{"compound": "BaSrAuGe", "space_group": "R3m, #160", "method": "GGA-PBEsol", "average volume per atom [Å³/atom]": 36.6}
{"compound": "PrAgO", "space_group": "P4/nmm, #129", "method": "GGA-PBEsol", "average volume per atom [Å³/atom]": 19.0}
{"compound": "1T-vanadium(IV) selenide", "method": "r²SCAN+D3(BJ)", "average volume per atom [Å³/atom]": 20.3}
{"compound": "BeZn3Se4", "space_group": "Pm, #6", "method": "r²SCAN", "average volume per atom [Å³/atom]": 21.3}
{"compound": "Cs2AgCl7", "space_group": "I4/mmm, #139", "system": "+0.8% uniaxial strain along [001]", "method": "LDA", "average volume per atom [Å³/atom]": 27.3}
{"compound": "MoNb5N6", "space_group": "P-62m, #189", "method": "r²SCAN", "average volume per atom [Å³/atom]": 10.5}
{"compound": "ZnSc4As4S", "space_group": "R3m, #160", "method": "r²SCAN+rVV10", "average volume per atom [Å³/atom]": 26.4}
{"compound": "molybdenum(VI) sulfide", "space_group": "Imma, #74", "method": "PET-MAD-S 1.6 (machine-learned potential)", "average volume per atom [Å³/atom]": 19.0}
{"compound": "Sn2GePb5", "space_group": "R3m, #160", "method": "PET-OMat-S (machine-learned potential)", "average volume per atom [Å³/atom]": 39.2}
{"compound": "CsCl-type iron monoaluminide", "experiment": "volume = 12.32 Å³/atom (diffraction)", "method": "MACE-MPA-0 (machine-learned potential)", "average volume per atom [Å³/atom]": 11.7}
{"compound": "Ta2N", "space_group": "P-31m", "method": "vdW-DF3-opt1", "average volume per atom [Å³/atom]": 13.2}
{"compound": "LiGaSTe", "space_group": "I212121, #24", "method": "HISS", "average volume per atom [Å³/atom]": 24.1}
{"compound": "ordered Mg0.5Zn0.5PbAs2", "space_group": "I-4, #82", "system": "+2.4% uniaxial strain along [100]", "method": "vdW-DF3-opt1", "average volume per atom [Å³/atom]": 28.1}
{"compound": "TaRu5Si4", "space_group": "P4/mmm", "system": "-1.5% biaxial strain in the (110) plane", "method": "GAM", "average volume per atom [Å³/atom]": 12.6}
{"compound": "NaBeP", "space_group": "P4/nmm", "method": "GGA-PBEsol", "average volume per atom [Å³/atom]": 15.5}
{"compound": "Cu2CdSnSSe3", "space_group": "Cm, #8", "system": "+1% uniaxial strain along [010]", "method": "HSE", "average volume per atom [Å³/atom]": 24.1}
{"compound": "ordered Hg0.75Cd0.25S0.5Se0.5", "space_group": "Cmm2, #35", "method": "Stillinger-Weber (force field)", "average volume per atom [Å³/atom]": 26.5}
{"compound": "ZrIrCu", "space_group": "Cmcm", "system": "at 10 GPa", "method": "r²SCAN", "average volume per atom [Å³/atom]": 15.6}
{"compound": "PbSi6C2Ge5", "space_group": "R3m, #160", "method": "N12", "average volume per atom [Å³/atom]": 18.8}
{"compound": "BaAuO2", "space_group": "C2/m, #12", "method": "LDA", "average volume per atom [Å³/atom]": 17.1}
{"compound": "Ti3Cu4", "space_group": "I4/mmm", "experiment": "volume = 13.86 Å³/atom (diffraction)", "method": "GAM", "average volume per atom [Å³/atom]": 14.5}
{"compound": "WMoO4", "space_group": "Cmmm", "system": "-2.25% uniaxial strain along [001]", "method": "r²SCAN-L", "average volume per atom [Å³/atom]": 11.0}
{"compound": "K2NiF4-type Ca2SiO4", "space_group": "I4/mmm", "experiment": "Ca2SiO4 (P21/c): volume = 12.32 Å³/atom (diffraction)", "method": "HSE", "average volume per atom [Å³/atom]": 10.6}
{"compound": "neodymium oxide fluoride", "space_group": "P4/nmm, #129", "experiment": "NdOF (R-3m): volume = 14.74 Å³/atom (diffraction)", "method": "HSE", "average volume per atom [Å³/atom]": 13.1}
{"compound": "TiAuGa", "space_group": "F-43m, #216", "system": "-2.4% biaxial strain in the (001) plane", "method": "GGA-PBEsol", "average volume per atom [Å³/atom]": 17.9}
{"compound": "ordered Si0.5Ge0.5", "space_group": "I213, #199", "method": "GGA-PBEsol", "average volume per atom [Å³/atom]": 19.3}
{"compound": "HgGa2PbBr4", "space_group": "C2/m", "method": "PET-OMat-S (machine-learned potential)", "average volume per atom [Å³/atom]": 34.1}
{"compound": "Pb3Si", "space_group": "Pmma, #51", "method": "SevenNet-l3i5 (machine-learned potential)", "remark": "doubtful: it relaxed to a cell whose proportions differ from the given one's by over 8%", "average volume per atom [Å³/atom]": 37.3}
{"compound": "rhombohedral boron monosulfide", "method": "PET-MAD-S 1.6+D3(BJ) (machine-learned potential)", "average volume per atom [Å³/atom]": 13.5}
{"compound": "BaZnSi3", "space_group": "I4mm, #107", "method": "HSE", "average volume per atom [Å³/atom]": 20.5}
{"compound": "Pb2SO", "space_group": "Pmc21, #26", "method": "LDA", "average volume per atom [Å³/atom]": 22.6}
{"compound": "Na2HgBrCl3", "space_group": "Amm2, #38", "method": "BEEF-vdW", "average volume per atom [Å³/atom]": 27.3}